Simulation summary

crystal; symmetry; case; method; remark; result; experimental value
MnP-type NiSi; Pnma; at 2 GPa; DFT-r2SCAN; -; "lattice constant a 5.108 Å; b 3.326 Å; c 5.540 Å; volumetric mass density 6.124 g/cm^3; ⟨dNN⟩ 2.258 Å; shortest Si nearest-neighbour distance 2.258 Å"; "NiSi (B31 (MnP type), Pnma) at ambient pressure: density 5.86 g/cm³; NiSi (Pnma): a = 5.173, b = 3.338, c = 5.605 Å (diffraction, on the paper's own axes)"
Ca2BiTaO6; P4/mmm; -; DFT-r2SCAN; -; "volumetric mass density 6.326 g/cm^3; ⟨dNN⟩ 2.209 Å; lattice constant a 4.206 Å; c 8.399 Å; ⟨d⟩ from the Ca site to its 12 NNs 2.977 Å"; -
2H-GaSb; -; -; DFT-PBE; -; atomic volume 29.9 Å³/atom; -
TiSiO4; Cmmm; +1.6% biaxial strain in the (001) plane, other dimensions held; DFT-PBEsol; -; theoretical minimum direct band gap 0.938 eV; -
C15 NaAu2; -; at 2.5 GPa; DFT-PBE; -; density of electronic states g(E) within roughly 0.2 eV on either side of the Fermi level 0.229 states/eV per atom; -
TiWO5; Pmn2_1; -0.8% biaxial strain in the (001) plane; DFT-PBE; doubtful; CBM effective mass 0.76 m_e; -
HfVO4; I-4m2; on the lattice of TiVO4; DFT-r2SCAN; -; "density of electronic states g(E) within roughly 0.2 eV on either side of the Fermi level 0.417 states/eV per atom; spin polarization around the Fermi energy 99.61 %; highest spin magnetic moment among all atomic sites 1.022 μB"; -
L12 ZnPt3; -; on the lattice of NiPt3; WC; -; density of electronic states g(E) within roughly 0.4 eV on either side of the Fermi level 0.759 states/eV per atom; -
MnFeGe2; P2_1; -; DFT-PBE; -; magnetization M 0.78 μB/atom; -
Ba2SrSn3O9; P-3m1; -; HSE06@PBE; -; theoretical Eg 2.21 eV; -
TiBiAl2O6; R3; -; PET-OMat-S (machine-learned potential); -; atomic volume 10.6 Å³/atom; -
Sr2HfPbO6; P4/mmm; -; DFT-PBEsol; -; atomic volume 14.4 Å³/atom; -